Calculated properties

Q: What does SevenNet-l3i5 (machine-learned potential) give for K2CdSnS4 in I-42m (remark: without LO-TO splitting)?
A: The maximum zone-center phonon frequency (no LO-TO splitting) is 329 1/cm.

Task: estimate the HSE12 result for a (010)-oriented IrSb2 surface in P21/c (6.6 Å film).
Answer: theoretical bandgap 0.63 eV
As measured, bulk IrSb2 (P21/c) has a band gap of 0.98 eV (polycrystal, from high-temperature transport measurements).

Task: estimate the PET-OMAD-S (machine-learned potential) result for PtTe in P42/mmc.
Answer: heat of formation -0.13 eV atom⁻¹

Q: What does PBEsol give for a (11-20)-oriented Ba2CuZn surface in R3m (8.9 Å film)?
A: The specific surface energy is 0.56 J m-2.

Task: estimate the PBEsol result for a (10-10)-oriented CdZn2S2Se surface in P63mc (3.4 Å film).
Answer: electron affinity χ 3.50 eV

Q: What does PBEsol give for MoCo2 in P63/mmc?
A: The N(E) within ~0.4 eV of E_F is 1.526 states/eV per atom, the modulus of rigidity (Hill average) is 138.9 GPa, the Hill-averaged Young's modulus is 361.0 GPa, the elastic stiffness coefficient c11 is 521.0 GPa, the elastic stiffness coefficient c12 is 199.8 GPa and the elastic stiffness coefficient c13 is 180.1 GPa.

Task: estimate the r2SCAN result for the (100) surface of HfCuGe2 in P4/nmm (9.4 Å film).
Answer: specific surface energy 1.81 J m-2

Task: estimate the PET-MAD-S 1.6 (machine-learned potential) result for Hf substituting for Ca in Ca2Ni3GaSi4 in P-4m2 (1 in 8).
Answer: ΔE_sub -0.19 eV